{"compound": "RaB2H6", "space_group": "R3m", "method": "PBEsol", "lowest zone-centre optic mode frequency (negative when imaginary) [cm-1]": 111.8, "average high-frequency dielectric constant": 3.412, "direction-averaged n(0)": 1.847, "refractive index difference ne − no": -0.017}
{"compound": "Cu2Br3Cl", "space_group": "Pm", "method": "rVV10", "atomic volume [Å3/atom]": 25}
{"compound": "HfZrAs2S2", "space_group": "Imm2", "method": "r²SCAN+SOC", "average DOS within approximately ±0.2 eV of the Fermi level [states/eV per atom]": 0.167}
{"compound": "Cd2MgZn3Te6", "space_group": "P1", "method": "TASK", "me* [m0]": 0.16}
{"compound": "LiNa3I4", "space_group": "I-42m", "method": "GW (G₀W₀@PBEsol)", "calculated VBM–CBM gap [eV]": 6.1}
{"compound": "Zr2CSn", "space_group": "R-3m", "system": "fixed Ti2CSn cell", "method": "r2SCAN", "phonon-limited basal-plane resistivity at 300 K [uOhm cm]": 11.29, "phonon-limited resistivity along the c axis at 300 K [uOhm cm]": 18.59, "λ": 0.325, "electron mean free path (EMFP) at 300 K [nm]": 11.71}
{"compound": "silicon (Si)", "space_group": "Ia-3", "system": "ε_[111] = +2.4%, uniaxial", "method": "PBEsol", "remark": "without LO-TO splitting", "highest-frequency Γ mode without LO–TO splitting [cm-1]": 446, "experimental value": "unstrained Si (diamond, Fd-3m): highest zone-centre phonon 15.56 THz (Raman spectroscopy)"}
{"compound": "BaCa2O3", "space_group": "Immm", "method": "PBEsol", "Debye temperature ΘD from the average sound velocity [K]": 447.2}
{"compound": "SrAu2Al3", "space_group": "P6/mmm", "method": "PBEsol", "basal-plane resistivity scaling figure of merit (ρ0λ) [10⁻¹⁶ Ω m²]": 13.12, "c-axis resistivity–mean free path product [10⁻¹⁶ Ω m²]": 13.49, "Voigt-Reuss-Hill Poisson ratio ν_VRH": 0.277, "speed of sound (longitudinal, polycrystalline) [km s⁻¹]": 4.368, "isotropic aggregate VS [km s⁻¹]": 2.425, "Debye temperature ΘD from the average sound velocity [K]": 298.2}
{"compound": "alpha-lead(IV) oxide", "system": "ε_[100] = +1%, uniaxial", "method": "r2SCAN", "atomic volume [Å3/atom]": 14, "experimental value": "unstrained PbO2 (Pbcn): volume 13.49 Å³/atom (diffraction)"}
{"compound": "K2HfI6", "space_group": "R-3", "method": "PET-OMat-S+D3(BJ) (machine-learned potential)", "formation energy per atom [eV per atom]": -1.5}
{"compound": "Ge5C3", "space_group": "I-42m", "method": "rSCAN", "remark": "doubtful: it includes the strain energy of another functional's geometry", "formation energy per atom [eV per atom]": 0.5}
{"compound": "zinc-blende SiGe", "method": "HSE06", "remark": "doubtful: it includes the strain energy of another functional's geometry", "formation energy per atom [eV per atom]": 0.0}
{"compound": "Mn2PtNi9", "space_group": "P-3m1", "method": "HSE06", "average DOS within approximately ±0.4 eV of the Fermi level [states/eV per atom]": 0.319, "near-EF spin polarization [%]": -42.65, "largest on-site spin moment [μB]": 4.092}
{"compound": "Rb2CdF4", "space_group": "I4/mmm", "system": "+0.8% (001) biaxial strain", "method": "LDA", "total energy per atom referenced to zero strain [meV atom⁻¹]": 0.715, "average in-plane normal stress (+ tensile, − compressive) [GPa]": 0.781}
{"compound": "Y2IrNi3", "space_group": "R-3m", "method": "r2SCAN", "phonon-limited basal-plane resistivity at 300 K [uOhm cm]": 37.53, "phonon-limited resistivity along the c axis at 300 K [uOhm cm]": 39.53, "λ": 0.477, "electron mean free path (EMFP) at 300 K [nm]": 3.504}
{"compound": "NaAgC2", "space_group": "P4/mmm", "method": "vdW-DF2", "atomic volume [Å3/atom]": 19}
{"compound": "GeSn3O8", "space_group": "C2/m", "method": "PBEsol", "remark": "without LO-TO splitting", "highest-frequency Γ mode without LO–TO splitting [cm-1]": 751}
{"compound": "Ga2AlNP2", "space_group": "P3m1", "method": "r2SCAN", "remark": "without LO-TO splitting", "highest-frequency Γ mode without LO–TO splitting [cm-1]": 696}
{"compound": "MgCoGa", "space_group": "I4mm", "method": "HSE06", "remark": "doubtful", "bulk modulus K [GPa]": 72}
{"compound": "PdIn", "space_group": "P6/mmm", "method": "HSEsol", "atomic volume [Å3/atom]": 20}
{"compound": "YCs2BiSeS3", "space_group": "Pm", "method": "PBEsol", "formation energy per atom [eV per atom]": -1.3}
{"compound": "Cd6SeTe5", "space_group": "R3", "method": "PBEsol+D3(BJ)", "me* [m0]": 0.05}
{"compound": "HfRuTiSi2", "space_group": "I-4m2", "method": "PBEsol", "volumetric mass density [g/cm3]": 8.217, "average nearest-neighbour interatomic distance [angstrom]": 2.471, "cell length a [angstrom]": 3.815, "length of lattice vector c [angstrom]": 10.65, "avg. NN distance at the Ti site (4 neighbors) [angstrom]": 2.444}
{"compound": "AuCrS2", "space_group": "R-3m", "system": "(10-10) plane strained biaxially by +2%, remaining dimensions unchanged", "method": "PBEsol", "total magnetic moment per atom [μB/atom]": 0.0}
{"compound": "IrGa2", "space_group": "Fm-3m", "method": "revTPSS", "calculated VBM–CBM gap [eV]": 0.0}
{"compound": "Ga2TeS", "space_group": "P63mc", "system": "pressurized to 4 GPa", "method": "rVV10", "atomic volume [Å3/atom]": 25}
{"compound": "powellite (calcium molybdate)", "method": "LDA", "atomic volume [Å3/atom]": 12, "experimental value": "volume 12.98 Å³/atom (diffraction)"}
{"compound": "InGaAl3P5", "space_group": "R3m", "method": "PET-MAD-S 1.6 (machine-learned potential)", "formation energy per atom [eV per atom]": -0.6}
{"compound": "RbInSbH", "space_group": "P3m1", "system": "fixed RbGaSbH cell", "method": "r2SCAN", "lowest zone-centre optic mode frequency (negative when imaginary) [cm-1]": 78.58, "average high-frequency dielectric constant": 7.177, "direction-averaged n(0)": 2.679}
{"compound": "LaInF6", "space_group": "Fm-3m", "method": "r²SCAN+D4", "me* [m0]": 0.78}
{"compound": "CaCuP", "space_group": "P63/mmc", "method": "LDA", "formation energy per atom [eV per atom]": -0.9}